Computed values

Compound & Symmetry & Case & Functional & Remark & Result & experiment \\
\hline
TiWO5 & P4/n & - & r2SCAN+U+rVV10 & - & bulk modulus B0 44 GPa & - \\
Pd2CuB & Pnma & - & r²SCAN & - & volumetric mass density 10.00 g/cm3; energy relative to competing phases 68 meV atom⁻¹; cohesive energy 4.72 eV per atom; Fermi-level density of states 0.36 per eV per atom & - \\
kappa-phase Hf9Mo4P (10-11) surface & - & - & r²SCAN & - & surface energy γ 2.3 J/m^2 & - \\
BaSrC3 & Cm & N on C's site & the study of a defect (r2SCAN+rVV10, against HSE06's band edges) & - & ΔHf of the defect at EF = E_VBM + Eg/2 in its most favorable growth limit -0.12 eV & - \\
orthorhombic N5Ta3 & No. 63 & - & the study of doping limits (r2SCAN, against HSE06's band edges) & - & n-type doping limit (E_CBM − EF) -0.60 eV; VBM-referenced Fermi energy at the hole-doping limit 1.38 eV; lower of the two doping limits, each measured into the gap from its band edge -0.60 eV & - \\
hexagonal F6N2Zr3 & No. 189 & - & HSE06 & - & calculated direct gap Eg^dir 4.58 eV; calculated band gap in the presence of spin-orbit coupling 4.36 eV; volumetric mass density 4.41 g/cm3; energy relative to competing phases 113 meV atom⁻¹ & - \\
ErPt2Ga & P63/mmc & - & r²SCAN & 4f levels left out & calculated bandgap energy 0.0 eV & - \\
rhombohedral C5Hf8N18Na2 & No. 166 & - & r²SCAN & - & ΔEf -1.2 eV per atom & - \\
rhombohedral B3LaO6 & No. 167 & - & HSE06 & - & calculated direct gap Eg^dir 7.28 eV & - \\
rhombohedral FHMg9O11Zn2 & No. 166 & - & HSE06 & - & calculated bandgap energy 4.4 eV & - \\
cubic Al4BrCu4PSe6 & No. 216 & - & GGA-PBEsol & - & modulus of rigidity 29 GPa; E-modulus 77 GPa & - \\
TiMoC & P4/nmm & (110) surface, slab: large & RPBE & - & Ead of H using RPBE -0.96 eV; Ead of S using RPBE -2.98 eV; hydrogen adsorption energy minus sulfur adsorption energy calculated with the RPBE functional 2.02 eV & - \\
Sc3TaC3 & P21/m & - & r2SCAN+rVV10 & - & volumetric mass density 6.03 g/cm3; energy relative to competing phases 5 meV atom⁻¹; cohesive energy 7.05 eV per atom; Fermi-level density of states 0.30 per eV per atom & - \\
RbGd2AlTa2O10 & C2/c & - & r2SCAN+rVV10 & - & maximum on-site magnetic moment 6.86 Bohr magnetons; magnetic polarization J 0.00 T; energy of the lowest non-ferromagnetic order relative to the ferromagnetic state -1.8 meV per magnetic atom & - \\
hexagonal Cu3Li (10-11) surface & No. 194 & - & GGA-PBEsol & - & surface energy γ 1.4 J/m^2 & - \\
orthorhombic F4KSc & No. 63 & - & r²SCAN & - & average volume per atom 17 Å³/atom & F4KSc (C2/m): volume = 16.71 Å³/atom (293 K, diffraction) \\
rhombohedral Ca3Li3Mg17Nd3Zn3 & No. 160 & without spin polarization & r²SCAN & - & volumetric mass density 2.81 g/cm3; Fermi-level density of states 0.56 per eV per atom & - \\
Nb5Te4 & I4/m & no spin & r²SCAN & - & average volume per atom 22 Å³/atom & Nb5Te4 (I4/m): volume = 21.63 Å³/atom (diffraction) \\
orthorhombic InMgPTe (130) surface & No. 31 & - & r2SCAN+rVV10 & - & surface energy γ 0.5 J/m^2 & - \\
rhombohedral Fe5In2Ti6 & No. 166 & - & r²SCAN & - & ΔEf -0.1 eV per atom & - \\
RbAg2NbS4 & I222 & - & r2SCAN+rVV10 & - & ΔEf -0.8 eV per atom & - \\
orthorhombic Ca2NiSi3 (134) surface & No. 70 & without spin polarization & r²SCAN & - & E_vac − EF 3.7 eV & - \\
monoclinic HfO3Tl2 & No. 4 & - & r2SCAN+rVV10 & - & volumetric mass density 8.82 g/cm3; energy relative to competing phases 130 meV atom⁻¹; cohesive energy 5.47 eV per atom & - \\
monoclinic Bi2Ge2O7 & No. 12 & - & HSE06 & - & calculated bandgap energy 3.2 eV & - \\
diaspore (AlHO2) & No. 62 & - & HSE06 & - & calculated direct gap Eg^dir 7.74 eV & - \\
LaYO2(CN2) & Pbam & - & HSE06 & - & calculated direct gap Eg^dir 4.51 eV & - \\
Yb6Nb34C39 & I4/m & - & r²SCAN & - & average volume per atom 12 Å³/atom & - \\
cubic Ca3Se4Sr & No. 221 & - & HSE06 & - & calculated bandgap energy 3.0 eV & - \\
monoclinic O3SiSn & No. 13 & - & r²SCAN & - & modulus of rigidity 58 GPa; E-modulus 141 GPa & - \\
trigonal HS2Sc (0001) surface & No. 156 & - & r²SCAN & may be polar & surface energy γ 0.3 J/m^2 & - \\
tetragonal H2Zn & No. 122 & - & r²SCAN & - & volumetric mass density 3.11 g/cm3; energy relative to competing phases 65 meV atom⁻¹; cohesive energy 1.98 eV per atom & - \\
Al8Mo11ReN24 & Amm2 & - & r²SCAN & - & E-modulus 487 GPa & - \\